First-principles data

- K2CuO2 in I4/mmm: DFT (r2SCAN) lattice constant a 3.887 Å, unit cell dimension c 12.94 Å, ρ 2.952 g/cc, avg. NN distance rNN 2.114 Å, shortest nearest-neighbor distance 1.721 Å
- IrCo6Ni in P-6m2: DFT-PBEsol lattice constant a 5.010 Å, unit cell dimension c 4.022 Å
- Mg₈LaZn₄ in I4/mmm, tetragonal: DFT (r2SCAN) lattice constant a 9.760 Å, unit cell dimension c 5.548 Å
- Pt₄SSe₇ in P3m1, trigonal: r2SCAN+D3(BJ) lattice constant a 3.704 Å, unit cell dimension c 20.94 Å
- NaNbS6 in Cc, Cl substituting for S (site 1 of 6), 1 in 24: hybrid DFT (HSE06) lattice constant a 7.593 Å, b-axis length 12.99 Å, unit cell dimension c 7.343 Å, average distance from the dopant site to its nearest neighbor 2.596 Å, relative change in volume per atom 1.702 %
- Mn₂FeGeN in I4/mcm, tetragonal, Si_Ge, 1 in 8: DFT-PBEsol lattice constant a 5.190 Å, unit cell dimension c 7.464 Å, ⟨dNN⟩ (dopant site, 8-fold coordination) 2.447 Å, relative change in volume per atom -0.559 %
- NbW₂S₃Se₃ in P3m1, trigonal, vanadium substituting for niobium, 1 in 4: r2SCAN+D3(BJ) lattice constant a 3.275 Å, unit cell dimension c 18.93 Å, ⟨dNN⟩ (dopant site, 6-fold coordination) 2.452 Å, relative change in volume per atom -0.350 %
- Ca₂CdSb₂ in Pnma, orthorhombic: hybrid DFT (HSE06) lattice constant a 7.368 Å, b-axis length 4.622 Å, unit cell dimension c 17.64 Å, ρ 4.820 g/cc, avg. NN distance rNN 2.989 Å, shortest nearest-neighbor distance 2.845 Å [experimental value: a = 7.254, b = 4.603, c = 17.521 Å (120 K, diffraction, on the paper's own axes)]
- GaAlTe₂ in P6̄m2, hexagonal: r2SCAN+D3(BJ) lattice constant a 4.078 Å, unit cell dimension c 17.12 Å
- chalcopyrite CuGaTe₂, Hf_Ga, 1 in 8: DFT (r2SCAN) lattice constant a 6.047 Å, unit cell dimension c 12.14 Å, ⟨dNN⟩ (dopant site, 4-fold coordination) 2.755 Å, relative change in volume per atom 1.500 %
- α-Ti in P6₃/mmc, hexagonal, Cd_Ti, 1 in 36: DFT (r2SCAN) lattice constant a 2.935 Å, unit cell dimension c 4.656 Å, ⟨dNN⟩ (dopant site, 12-fold coordination) 2.929 Å, relative change in volume per atom 0.387 %
- Mg₂Cd₂HgTe₅ in C2, monoclinic: DFT (r2SCAN) lattice constant a 14.55 Å, b-axis length 6.523 Å, unit cell dimension c 10.30 Å
- Fe₈Ga in I4/mmm, tetragonal: DFT (r2SCAN) lattice constant a 8.535 Å, unit cell dimension c 2.954 Å
- Ga₇AlAs₈ in R3, rhombohedral, Si_Ga (site 3 of 3), 1 in 14: DFT (r2SCAN) lattice constant a 9.875 Å, unit cell dimension c 11.93 Å, ⟨dNN⟩ (dopant site, 4-fold coordination) 2.465 Å, relative change in volume per atom -0.525 %
- NiAsO₄ in I4₁md, tetragonal: DFT (r2SCAN) lattice constant a 6.247 Å, unit cell dimension c 5.689 Å, ρ 5.912 g/cc, avg. NN distance rNN 1.814 Å, shortest nearest-neighbor distance 1.786 Å
- BiRhBr₆ in C2, monoclinic: HSE06+D3 lattice constant a 6.848 Å, b-axis length 11.87 Å, unit cell dimension c 6.748 Å, ρ 5.075 g/cc, avg. NN distance rNN 2.536 Å, cell angle beta (conventional cell) 109.3 °
- TiTaAl₄ in Cmcm, orthorhombic, Sc_Ti, 1 in 6: DFT (r2SCAN) lattice constant a 3.917 Å, b-axis length 12.21 Å, unit cell dimension c 7.999 Å, ⟨dNN⟩ (dopant site, 12-fold coordination) 2.864 Å, relative change in volume per atom 1.007 %
- Ga₃Al₄As₂Sb₅ in P1, triclinic: DFT (r2SCAN) lattice constant a 4.266 Å, b-axis length 7.377 Å, unit cell dimension c 12.76 Å
- Ca₂Ni₃CuGa₄ in P4̄m2, tetragonal: DFT (r2SCAN) lattice constant a 4.189 Å, unit cell dimension c 9.518 Å
- Ag₂ClBr in Fmm2, orthorhombic: hybrid DFT (HSE06) lattice constant a 11.77 Å, b-axis length 12.42 Å, unit cell dimension c 7.191 Å, ρ 4.184 g/cc, avg. NN distance rNN 2.630 Å, shortest nearest-neighbor distance 2.586 Å
- ilmenite-type ZnGeO3 in R-3, W substituting for Zn, 1 in 8: DFT (r2SCAN) lattice constant a 5.005 Å, unit cell dimension c 14.04 Å, ⟨dNN⟩ (dopant site, 3-fold coordination) 2.102 Å, relative change in volume per atom 2.961 %
- AgSn₄Sb₅ in I4/mmm, tetragonal: DFT (r2SCAN) lattice constant a 4.295 Å, unit cell dimension c 30.19 Å
- Ga7AlTe2Se6 in P3m1, Cd substituting for Ga (site 3 of 7), 1 in 28: r2SCAN+D3(BJ) lattice constant a 3.856 Å, unit cell dimension c 32.36 Å, ⟨dNN⟩ (dopant site, 4-fold coordination) 2.594 Å, relative change in volume per atom 0.142 %
- Hg₃AsS₄Br in P6₃mc, hexagonal, Cu_Hg, 1 in 12: DFT-PBEsol lattice constant a 7.404 Å, unit cell dimension c 9.300 Å, ⟨dNN⟩ (dopant site, 3-fold coordination) 2.269 Å, relative change in volume per atom -0.799 %
- NiSi in Pmmn, orthorhombic: DFT-PBEsol lattice constant a 2.985 Å, b-axis length 3.249 Å, unit cell dimension c 4.667 Å [experimental value: a = 3.021 Å (synchrotron powder XRD, on the paper's own axes)]
- RuCo₆ in R3̄m, rhombohedral: DFT-PBEsol lattice constant a 2.506 Å, unit cell dimension c 42.22 Å
- CaCu2Si in R-3m: DFT (r2SCAN) lattice constant a 4.088 Å, unit cell dimension c 14.83 Å, ρ 4.531 g/cc, avg. NN distance rNN 2.511 Å, shortest nearest-neighbor distance 2.393 Å
- Sn₂Si₅CGe₆ in P1, triclinic: DFT (r2SCAN) lattice constant a 3.905 Å, b-axis length 8.789 Å, unit cell dimension c 9.555 Å
- NbAu4 in R-3m: DFT (r2SCAN) lattice constant a 2.916 Å, unit cell dimension c 35.87 Å, ρ 16.61 g/cc, avg. NN distance rNN 2.896 Å, shortest nearest-neighbor distance 2.883 Å
- USi3 in Pm-3m, Y substituting for U, 1 in 8: DFT-PBEsol lattice constant a 3.994 Å, ⟨dNN⟩ (dopant site, 12-fold coordination) 2.838 Å, relative change in volume per atom 0.714 %
- Mg2CdZnO4 in Pm, Ag substituting for Cd (site 1 of 2), 1 in 4: DFT (r2SCAN) lattice constant a 5.792 Å, b-axis length 3.305 Å, unit cell dimension c 10.73 Å, ⟨dNN⟩ (dopant site, 4-fold coordination) 2.192 Å, relative change in volume per atom -0.258 %
- Cu₂Al₅, (101)-cut slab, about 8 Å thick: DFT-PBEsol lattice constant a 2.797 Å, b-axis length 26.22 Å, avg. NN distance rNN 2.592 Å, distance between the outermost atomic planes 7.507 Å